Benchmark for Zn3(BO3)(PO4) (Cm)

Density. Calculations give 4.42 g/cm³ with PBEsol and 4.42 g/cm³ with r2SCAN. Measurements give 4.442 g/cm³ (monoclinic, calculated from X-ray cell).

Volume. Calculations give 10.96 Å³/atom with r2SCAN, 11.52 Å³/atom with SevenNet-l3i5 (machine-learned potential) and 10.97 Å³/atom with PBEsol. Measurements give 10.90 Å³/atom (diffraction).